L12-ordered CoPt3
functional: MEAM (force field)
remark: without LO-TO splitting
highest optical phonon frequency at Γ: 208 cm⁻¹

Ba2CoSn (R3m)
functional: PBEsol
remark: without LO-TO splitting
highest optical phonon frequency at Γ: 198 cm⁻¹

KCl (P6_3/mmc)
functional: HSE06
remark: without LO-TO splitting
highest optical phonon frequency at Γ: 149 cm⁻¹
experiment: KCl (Fm-3m): highest zone-centre phonon 145.4 cm⁻¹

Ga2Te3 (Cc)
functional: r²SCAN
remark: without LO-TO splitting
highest optical phonon frequency at Γ: 237 cm⁻¹

LiZrPtIn (F-43m)
functional: vdW-DF3-opt2
remark: without LO-TO splitting
highest optical phonon frequency at Γ: 366 cm⁻¹

In2Sn (C2/m)
functional: HSE06
remark: doubtful: it relaxed to a cell whose proportions differ from the given one's by over 8%; without LO-TO splitting
highest optical phonon frequency at Γ: 114 cm⁻¹

Cd2Sb2O7 (C2/m)
functional: r²SCAN
remark: without LO-TO splitting
highest optical phonon frequency at Γ: 856 cm⁻¹

HfSH2 (Pmn2_1)
functional: r²SCAN
remark: without LO-TO splitting
highest optical phonon frequency at Γ: 1495 cm⁻¹

BeHg3S4 (I-42m)
functional: PBEsol
remark: without LO-TO splitting
highest optical phonon frequency at Γ: 506 cm⁻¹

In2Al2AsSb3 (P3m1)
functional: r²SCAN
remark: without LO-TO splitting
highest optical phonon frequency at Γ: 347 cm⁻¹

Ag2CuSn (Imm2)
functional: PBEsol
remark: without LO-TO splitting
highest optical phonon frequency at Γ: 167 cm⁻¹

Heusler MnRh2Sn (Fm-3m)
functional: HSE12
remark: without LO-TO splitting
highest optical phonon frequency at Γ: 223 cm⁻¹

Rb2CaMgF6 (Fm-3m)
functional: HISS
remark: without LO-TO splitting
highest optical phonon frequency at Γ: 478 cm⁻¹

ordered Sr0.5Ca0.5O (I4_1/amd), +3% uniaxial strain along [110], other dimensions held
functional: PBEsol
remark: without LO-TO splitting
highest optical phonon frequency at Γ: 347 cm⁻¹

CoNi3 (R-3m), +1.6% biaxial strain in the (0001) plane
functional: EAM (force field)
remark: without LO-TO splitting
highest optical phonon frequency at Γ: 307 cm⁻¹

Rb4NbO4 (C2/m)
functional: HSE06
remark: without LO-TO splitting
highest optical phonon frequency at Γ: 729 cm⁻¹

purple plague (AuAl2) (Fm-3m), +1.2% biaxial strain in the (001) plane
functional: SevenNet-l3i5 (machine-learned potential)
remark: without LO-TO splitting
highest optical phonon frequency at Γ: 238 cm⁻¹

Zn4InGaO7 (P6_3/mmc), -3.6% biaxial strain in the (11-20) plane, other dimensions held
functional: r²SCAN
remark: without LO-TO splitting
highest optical phonon frequency at Γ: 715 cm⁻¹

Sr2PtH4 (I4/mmm)
functional: N12-SX
remark: without LO-TO splitting
highest optical phonon frequency at Γ: 2088 cm⁻¹

ordered Ge0.75Sn0.25Te (I-42m)
functional: PBEsol
remark: without LO-TO splitting
highest optical phonon frequency at Γ: 152 cm⁻¹

Cu2InGaSe4 (I-4), -1% uniaxial strain along [110]
functional: SevenNet-0 (machine-learned potential)
remark: without LO-TO splitting
highest optical phonon frequency at Γ: 208 cm⁻¹

In3GaSe3S (R3m)
functional: HSE06+D3(BJ)
remark: without LO-TO splitting
highest optical phonon frequency at Γ: 287 cm⁻¹

AtCl3 (Cmc21), +1.8% shear strain between [100] and [001]
functional: r²SCAN+D3(BJ)
remark: without LO-TO splitting
highest optical phonon frequency at Γ: 320 cm⁻¹

D019 Ni3Sn, +0.8% biaxial strain in the (10-10) plane
functional: r²SCAN
remark: without LO-TO splitting
highest optical phonon frequency at Γ: 262 cm⁻¹

Na2Bi2O2SSe (P4mm), +0.75% uniaxial strain along [001]
functional: r²SCAN
remark: without LO-TO splitting
highest optical phonon frequency at Γ: 449 cm⁻¹

LaNiPdAs2 (I-4m2), +1% biaxial strain in the (110) plane
functional: HSE06
remark: without LO-TO splitting
highest optical phonon frequency at Γ: 227 cm⁻¹

SrAs3 (C2/m), on the lattice of BaAs3
functional: r²SCAN
remark: without LO-TO splitting
highest optical phonon frequency at Γ: 237 cm⁻¹

MgLaNi2P2 (P-3m1)
functional: HSEsol
remark: without LO-TO splitting
highest optical phonon frequency at Γ: 334 cm⁻¹

Cd2GeO4 (C2/m)
functional: PBEsol
remark: doubtful: two programs disagree under PBEsol; without LO-TO splitting
highest optical phonon frequency at Γ: 669 cm⁻¹

Cu2InAlTe4 (I-42m)
functional: PET-OMAD-S+D3(BJ) (machine-learned potential)
remark: without LO-TO splitting
highest optical phonon frequency at Γ: 339 cm⁻¹

LaAuO (P4/nmm)
functional: vdW-DF
remark: without LO-TO splitting
highest optical phonon frequency at Γ: 416 cm⁻¹

Sn6SiO8 (F-43m)
functional: r²SCAN
remark: without LO-TO splitting
highest optical phonon frequency at Γ: 832 cm⁻¹